Calculations on TaNb3As2P2 (space group Pmm2, #25) (-3.6% biaxial strain in the (001) plane) with DFT-r2SCAN yield a unit cell dimension a of 3.267 angstrom, a b-axis length of 3.274 angstrom, a lattice parameter c of 12.04 angstrom, a volumetric mass density of 8.657 g/cm^3, a mean nearest-neighbour distance of 2.531 angstrom and a minimum first-shell distance around P of 2.511 angstrom.
Calculations on Ba2SrTi3O9 (space group Cmmm, #65) (at 4 GPa) with DFT-r2SCAN yield a unit cell dimension a of 5.579 angstrom, a b-axis length of 16.72 angstrom, a lattice parameter c of 3.941 angstrom, a volumetric mass density of 5.871 g/cm^3 and a mean nearest-neighbour distance of 2.127 angstrom.
With DFT-PBE, we obtain for Hf4C3N (space group R-3m, #166) (+0.5% biaxial strain in the (0001) plane) a unit cell dimension a of 3.288 angstrom, a lattice parameter c of 31.91 angstrom, a volumetric mass density of 12.74 g/cm^3, a mean nearest-neighbour distance of 2.292 angstrom, a minimum first-shell distance around C of 2.267 angstrom and a d_max from C to its first coordination shell of 2.358 angstrom.
With DFT-PBEsol, we obtain for Ga3Al5N3As5 (space group Cm, #8) (+0.5% biaxial strain in the (100) plane) a unit cell dimension a of 23.28 angstrom, a b-axis length of 3.830 angstrom, a lattice parameter c of 6.668 angstrom, a volumetric mass density of 4.251 g/cm^3, a mean nearest-neighbour distance of 2.148 angstrom and a minimum first-shell distance around Ga of 1.938 angstrom.
With DFT-PBEsol, we obtain for AgLiSb2Br12 (space group R-3m, #166) (at 5 GPa) a unit cell dimension a of 7.109 angstrom, a lattice parameter c of 35.15 angstrom, a volumetric mass density of 4.265 g/cm^3, a mean nearest-neighbour distance of 2.506 angstrom and a first-shell ⟨d⟩ at the Br site of 2.512 angstrom.
Calculations on SnSiO4 (space group Cmmm, #65) with DFT-PBEsol yield a unit cell dimension a of 6.278 angstrom, a b-axis length of 6.436 angstrom, a lattice parameter c of 2.956 angstrom, a volumetric mass density of 5.861 g/cm^3 and a mean nearest-neighbour distance of 1.844 angstrom.
Calculations on Al3P2As (space group P3m1, #156) (+1% uniaxial strain along [0001]) with DFT-PBE yield a unit cell dimension a of 3.930 angstrom, a lattice parameter c of 19.61 angstrom, a volumetric mass density of 2.758 g/cm^3, a mean nearest-neighbour distance of 2.414 angstrom, a minimum first-shell distance around P of 2.403 angstrom and a d_max from P to its first coordination shell of 2.410 angstrom.
Calculations on MnInAl (space group Fmmm, #69) with DFT-PBEsol yield a unit cell dimension a of 5.531 angstrom, a b-axis length of 8.414 angstrom, a lattice parameter c of 9.145 angstrom, a volumetric mass density of 6.140 g/cm^3, a mean nearest-neighbour distance of 2.569 angstrom and a minimum first-shell distance around In of 2.672 angstrom.
With DFT-PBE, we obtain for δ3-molybdenum mononitride (+1% biaxial strain in the (0001) plane) a unit cell dimension a of 5.803 angstrom, a lattice parameter c of 5.638 angstrom, a volumetric mass density of 8.886 g/cm^3, a mean nearest-neighbour distance of 2.154 angstrom, a minimum first-shell distance around Mo of 2.141 angstrom and a d_max from Mo to its first coordination shell of 2.234 angstrom. In experiments on unstrained MoN (hexagonal), the density is 9.2 g/cm³ (298 K). In experiments on unstrained MoN (hexagonal, P63mc), a = 5.725, c = 5.608 Å (superstructure cell with doubled axes).
Calculations on MgSn2O3 (space group P4/nmm, #129) with rev-vdW-DF2 yield a unit cell dimension a of 3.916 angstrom, a lattice parameter c of 13.79 angstrom, a volumetric mass density of 4.864 g/cm^3 and a mean nearest-neighbour distance of 2.165 angstrom.
Calculations on CuPt-type InGaAs2 (-0.5% biaxial strain in the (0001) plane) with DFT-PBE yield a unit cell dimension a of 4.200 angstrom, a lattice parameter c of 20.79 angstrom, a volumetric mass density of 5.247 g/cm^3, a mean nearest-neighbour distance of 2.533 angstrom, a minimum first-shell distance around Ga of 2.483 angstrom and a d_max from Ga to its first coordination shell of 2.547 angstrom.
Calculations on LuScTa2O8 (space group P2, #3) (-2% uniaxial strain along [001]) with DFT-PBEsol yield a unit cell dimension a of 4.933 angstrom, a b-axis length of 5.696 angstrom, a lattice parameter c of 5.043 angstrom, a volumetric mass density of 8.324 g/cm^3, a mean nearest-neighbour distance of 1.956 angstrom and a minimum first-shell distance around O of 1.891 angstrom.
Calculations on Y8Fe5C12 (space group C2/m, #12) with DFT-PBE yield a unit cell dimension a of 27.73 angstrom, a b-axis length of 3.568 angstrom, a lattice parameter c of 7.211 angstrom and a conventional-cell β of 91.40 deg.
With DFT-PBEsol, we obtain for Y3In2Al3N8 (space group Cm, #8) (-2.4% biaxial strain in the (001) plane) a unit cell dimension a of 20.54 angstrom, a b-axis length of 3.127 angstrom, a lattice parameter c of 5.721 angstrom, a volumetric mass density of 6.271 g/cm^3, a mean nearest-neighbour distance of 2.145 angstrom and a minimum first-shell distance around N of 2.062 angstrom.
With DFT-PBEsol, we obtain for Nb2TiVO8 (space group Cm, #8) (-0.75% uniaxial strain along [010]) a unit cell dimension a of 12.29 angstrom, a b-axis length of 3.870 angstrom, a lattice parameter c of 6.591 angstrom, a volumetric mass density of 4.566 g/cm^3, a mean nearest-neighbour distance of 1.890 angstrom and a minimum first-shell distance around V of 1.853 angstrom.
Calculations on beta-LiPb (space group Pm-3m) with DFT-PBE yield a unit cell dimension a of 3.569 angstrom, a volumetric mass density of 7.825 g/cm^3 and a mean nearest-neighbour distance of 3.090 angstrom. In experiments on it, a = 3.529 Å (β, CsCl type, high-temperature phase).
With DFT-PBEsol, we obtain for a sheet of HfSTe a unit cell dimension a of 3.731 angstrom, a mean nearest-neighbour distance of 2.635 angstrom, a vertical distance between the top and bottom atoms of 3.201 angstrom, a minimum first-shell distance around S of 2.515 angstrom and a d_max from S to its first coordination shell of 2.515 angstrom.
Calculations on Mo4SSe7 (space group Pm, #6) with r²SCAN+D3(BJ) yield a unit cell dimension a of 5.688 angstrom, a b-axis length of 3.285 angstrom, a lattice parameter c of 12.94 angstrom, a volumetric mass density of 6.653 g/cm^3, a mean nearest-neighbour distance of 2.494 angstrom and a conventional-cell β of 90.02 deg.
Calculations on cubic lanthanum cobalt oxide with DFT-r2SCAN yield a unit cell dimension a of 3.813 angstrom, a volumetric mass density of 7.365 g/cm^3, a mean nearest-neighbour distance of 2.064 angstrom, a minimum first-shell distance around Co of 1.906 angstrom and a d_max from Co to its first coordination shell of 1.906 angstrom. Experimentally, it has a = 3.82 Å (diffraction). Experimentally, LaCoO3 (R-3c) has a density of 7280 kg/m³ (298 K, from lattice constants).
Calculations on Mn2TeO6 (space group P42/mnm) with PBE+U yield a unit cell dimension a of 4.782 angstrom and a lattice parameter c of 9.011 angstrom. In experiments on it, a = 4.608, c = 9.114 Å (trirutile, powder, X-ray diffraction).
With DFT-PBE, we obtain for pseudobrookite-type magnesium dititanate (+2% biaxial strain in the (001) plane) a unit cell dimension a of 3.830 angstrom, a b-axis length of 10.01 angstrom, a lattice parameter c of 9.971 angstrom, a volumetric mass density of 3.476 g/cm^3, a mean nearest-neighbour distance of 1.922 angstrom and a minimum first-shell distance around Ti of 1.834 angstrom. Measurements on MgTi2O5 (Cmcm) find a = 3.745, b = 9.728, c = 9.99 Å (diffraction, on the paper's own axes). Measurements on unstrained MgTi2O5 (Cmcm) find a density of 3.58 g/cm³.
Calculations on YSc2N3 (space group Immm, #71) (at 2 GPa) with DFT-PBE yield a unit cell dimension a of 3.272 angstrom, a b-axis length of 4.659 angstrom, a lattice parameter c of 9.839 angstrom, a volumetric mass density of 4.890 g/cm^3, a mean nearest-neighbour distance of 2.272 angstrom and a minimum first-shell distance around Y of 2.329 angstrom.
With DFT-PBEsol, we obtain for PbCdSSe (space group R3m) a unit cell dimension a of 4.187 angstrom, a lattice parameter c of 24.23 angstrom, a volumetric mass density of 5.831 g/cm^3 and a mean nearest-neighbour distance of 2.653 angstrom.
With PBE+U, we obtain for Eu2PtCu2Si5 (space group Ibam) a unit cell dimension a of 10.09 angstrom, a b-axis length of 11.67 angstrom and a lattice parameter c of 5.930 angstrom.
Calculations on SrCaZrMnO6 (space group Pmmm, #47) with DFT-PBEsol yield a unit cell dimension a of 4.007 angstrom, a b-axis length of 5.508 angstrom, a lattice parameter c of 5.521 angstrom, a volumetric mass density of 5.041 g/cm^3 and a mean nearest-neighbour distance of 2.079 angstrom.
Calculations on GeSiO4 (space group P2/c, #13) (-1% biaxial strain in the (001) plane) with DFT-PBE yield a unit cell dimension a of 4.210 angstrom, a b-axis length of 5.196 angstrom, a lattice parameter c of 4.702 angstrom, a volumetric mass density of 5.321 g/cm^3, a mean nearest-neighbour distance of 1.799 angstrom and a minimum first-shell distance around Ge of 1.886 angstrom.
With DFT-r2SCAN, we obtain for AuBiTeSe (space group R3m, #160) a unit cell dimension a of 4.277 angstrom, a lattice parameter c of 20.02 angstrom, a volumetric mass density of 9.621 g/cm^3 and a mean nearest-neighbour distance of 2.918 angstrom.
With DFT-PBEsol, we obtain for TiTa2Si6 (space group C222, #21) a unit cell dimension a of 4.729 angstrom, a b-axis length of 8.219 angstrom, a lattice parameter c of 6.554 angstrom, a volumetric mass density of 7.540 g/cm^3 and a mean nearest-neighbour distance of 2.554 angstrom.
Calculations on CrHf4NbN6 (space group P-3m1, #164) with DFT-PBEsol yield a unit cell dimension a of 3.150 angstrom, a lattice parameter c of 14.92 angstrom, a volumetric mass density of 12.22 g/cm^3, a mean nearest-neighbour distance of 2.183 angstrom, a minimum first-shell distance around Nb of 2.228 angstrom and a d_max from Nb to its first coordination shell of 2.228 angstrom.
With DFT-PBEsol, we obtain for tsumgallite (HGaO2) (+1.5% uniaxial strain along [010]) a unit cell dimension a of 9.747 angstrom, a b-axis length of 3.020 angstrom, a lattice parameter c of 4.463 angstrom, a volumetric mass density of 5.193 g/cm^3, a mean nearest-neighbour distance of 1.389 angstrom and a minimum first-shell distance around H of 1.041 angstrom. Experiment gives HGaO2 (Pnma) a = 9.791, b = 2.973, c = 4.517 Å (293 K, diffraction, on the paper's own axes). Experiment gives unstrained HGaO2 (orthorhombic, Pnma) a density of 5.23 g/cm³ (298 K).
With DFT-PBE, we obtain for B4 zinc(II) oxide (-1% uniaxial strain along [11-20]) a unit cell dimension a of 3.290 angstrom, a lattice parameter c of 5.320 angstrom, a volumetric mass density of 5.461 g/cm^3, a mean nearest-neighbour distance of 2.001 angstrom, a minimum first-shell distance around Zn of 2.001 angstrom and a d_max from Zn to its first coordination shell of 2.009 angstrom. When unstrained ZnO (P63mc) is measured, the density is 5.606 g/cm³ (bulk). When unstrained ZnO (wurtzite, P63mc) is measured, a = 3.25 Å (bulk).
With DFT-PBE, we obtain for Ag3Cu3Sn2 (space group Amm2, #38) (+2% biaxial strain in the (010) plane) a unit cell dimension a of 4.619 angstrom, a b-axis length of 5.754 angstrom, a lattice parameter c of 10.53 angstrom, a volumetric mass density of 8.916 g/cm^3, a mean nearest-neighbour distance of 2.770 angstrom and a minimum first-shell distance around Cu of 2.642 angstrom.